Q: What does LDA (VWN) give for a (0001) slab of NiIr₂ (roughly 13 Å in thickness, a {111} face of the cubic parent, outermost iridium substituted with palladium)?
A: The magnetic moment per atom is 0.1 μB/atom.

Task: estimate the DFT-LDA result for tetragonal iron monotelluride (space group P4/nmm, #129).
Answer: magnetic moment per atom 1.0 μB/atom

Q: What does GGA-PBEsol give for Fe6CoNiB8 (space group Pm)?
A: The magnetic moment per atom is 0.4 μB/atom.

Task: estimate the DFT-LDA result for the (110) surface of beta-cobalt (film 8.6 angstroms in thickness).
Answer: magnetic moment per atom 1.7 μB/atom

Q: What does r2SCAN meta-GGA give for a (110) slab of EuO (europium(II) oxide) (t ≈ 9 Å, outermost Eu atoms replaced with Gd) (remark: doubtful)?
A: The magnetic moment per atom is 1.8 μB/atom.

Task: estimate the vdW-DF-cx result for the (100) surface of O'3-NaNiO2 (space group C2/m) (10.0 Å film).
Answer: magnetic moment per atom 0.3 μB/atom

Task: estimate the r2SCAN meta-GGA result for Ni₂Pt₂Co (space group Imm2, #44).
Answer: magnetic moment per atom 0.8 μB/atom

In experiments on FeCo (ordered CsCl type, Pm-3m), the saturation moment per atom is 2.5 μB (298 K, atomically ordered, approximate value).
Task: estimate the GGA-PBEsol result for FeCo (space group P-6m2, #187) (remark: doubtful).
Answer: magnetic moment per atom 0.1 μB/atom

Q: What does GGA-PBEsol give for PdNi₂Co₃Fe₃ (space group P31m, #157)?
A: The magnetic moment per atom is 1.6 μB/atom.

Task: estimate the GGA-PBE result for VLi₆Br₈ (space group Fm-3m, #225).
Answer: magnetic moment per atom 0.2 μB/atom

Q: What does GGA-PBE give for NiPdCoMn (space group Pmm2, #25)?
A: The magnetic moment per atom is 1.6 μB/atom.

Q: What does DFT-LDA give for a two-dimensional structure of NiMnTe₂ (space group R3m, #160) (1-layer-thick film)?
A: The magnetic moment per atom is 0.9 μB/atom.

Task: estimate the r2SCAN meta-GGA result for the (110) surface of Heusler SnNi₂Mn (film 8.4 angstroms in thickness).
Answer: magnetic moment per atom 1.2 μB/atom

Task: estimate the rSCAN result for SnInCuO₄ (space group Imma, #74).
Answer: magnetic moment per atom 0.0 μB/atom

In the lab, FeB (Pnma) shows a saturation moment per atom of 0.549 μB (powder, magnetometry).
Task: estimate the DFT-LDA result for FeB (iron monoboride) (space group Pnma, #62).
Answer: magnetic moment per atom 0.5 μB/atom

Task: estimate the PBE+D3(BJ) result for 1T-VTe2 (space group P-3m1).
Answer: magnetic moment per atom 0.2 μB/atom

Q: What does GGA-PBE give for Gd₈O₈Se₃S (space group P-3m1, #164)?
A: The magnetic moment per atom is 2.8 μB/atom.

Task: estimate the GGA-PBE result for the (11-20) surface of YGdSb₂ (space group R-3m, #166) (film 4.4 angstroms in thickness).
Answer: magnetic moment per atom 1.8 μB/atom

Task: estimate the GGA-PBE result for the (010) surface of FeCoB2 (space group Amm2) (4.3 Å film).
Answer: magnetic moment per atom 0.6 μB/atom

Task: estimate the DFT-LDA result for FeCo2Ni3 (space group C2/m).
Answer: magnetic moment per atom 1.2 μB/atom

Task: estimate the r2SCAN meta-GGA result for FeVO4 (space group Cmcm) (remark: not the ground state).
Answer: magnetic moment per atom 0.8 μB/atom

Task: estimate the GGA-PBE result for the (10-10) surface of CoRh (space group R-3m, #166) (film 3.8 angstroms in thickness).
Answer: magnetic moment per atom 1.4 μB/atom

Task: estimate the GGA-PBEsol result for the (10-10) surface of L11 CuNi (space group R-3m, #166) (film 5.0 angstroms in thickness).
Answer: magnetic moment per atom 0.2 μB/atom

Q: What does DFT-LDA give for CrSbS₃ (chromium antimony trisulfide) (space group P3m1, #156)?
A: The magnetic moment per atom is 0.6 μB/atom.